First-principles data

FeTaO4 (iron(III) tantalate) [P21/c, #14], uniaxial strain ∥ [100]: -1.2%
functional: PET-OMat-S (machine-learned potential)
energy relative to the unstrained cell: 0.758 meV/atom
uniaxial stress, positive in tension: -1.938 GPa

Ga3InS4 [P3m1, #156]
functional: PET-MAD-S 1.6+D3(BJ) (machine-learned potential)
remark: without LO-TO splitting
highest zone-center phonon: 352 cm⁻¹

Pt2ZnAg [P4/mmm]
functional: DFT (PBEsol)
remark: doubtful
mean Fermi velocity: 5.260 10⁵ m/s

AlGaInP3 [Cm, #8], pressure: 1 GPa
functional: DFT (PBE)
hole mass (harmonic mean over directions): 0.256 m_e

LaAgOS (lanthanum silver oxysulfide) [P3m1, #156], (0001) plane strained biaxially by -0.8%
functional: DFT (PBE)
volume: 22.1 Å³ per atom
measured: unstrained LaAgOS (P4/nmm): volume 18.53 Å³/atom (diffraction)

Cu2Al3 [P-3m1], -1.6% biaxial strain in the (0001) plane
functional: EAM (force field)
volume: 15.7 Å³ per atom

β-magnesium chloride [P-3m1, #164], (0001) plane strained biaxially by +1.5%
functional: r2SCAN+D3(BJ)
volume: 22.5 Å³ per atom
measured: unstrained MgCl2 (P-3m1): volume 22.68 Å³/atom (diffraction)

MoWS4, two-dimensional structure, isotropic in-plane strain of +1%
functional: DFT-LDA
energy relative to the unstrained cell: 3.251 meV/atom
mean in-plane stress, positive in tension: 1.796 N/m

LiVNBr [P-6m2], at 4 GPa
functional: r2SCAN meta-GGA
density of states within about 0.2 eV of the Fermi level: 0.220 states/eV per atom
spin polarisation near the Fermi level: 85.66 %
largest spin moment on one atom: 1.041 μB

Al2LuYO6 [P-3m1, #164], under biaxial strain of -3.6% in the (0001) plane, other dimensions fixed
functional: MACE-MPA-0 (machine-learned potential)
energy relative to the unstrained cell: 36.86 meV/atom
mean in-plane stress, positive in tension: -15.36 GPa

SnGeS2 [Pmn21], at 2 GPa
functional: rVV10
remark: without LO-TO splitting
highest zone-center phonon: 296 cm⁻¹

Co3RuGeSi3 [R3, #146]
functional: PET-OMat-S (machine-learned potential)
remark: without LO-TO splitting
highest zone-center phonon: 403 cm⁻¹

3R-molybdenum disulfide
functional: DFT (PBEsol)
electron effective mass: 0.60 electron masses
measured: MoS2 (P63/mmc): electron mass 0.85 m_e (approximate, electron-doped surface layer, density of order 1e13 cm-2, ARPES)

BiZnHgCl [P3m1, #156]
functional: DFT (PBEsol)
density of states within about 0.2 eV of the Fermi level: 0.239 states/eV per atom
mean Fermi velocity: 4.259 10⁵ m/s

Al2GaInO6 [R3, #146]
functional: DFT (PBE)
bulk modulus: 191 GPa

cubic BaTiO3 [Pm-3m]
functional: DFT (PBEsol)
remark: doubtful
hole mass (harmonic mean over directions): 1.110 m_e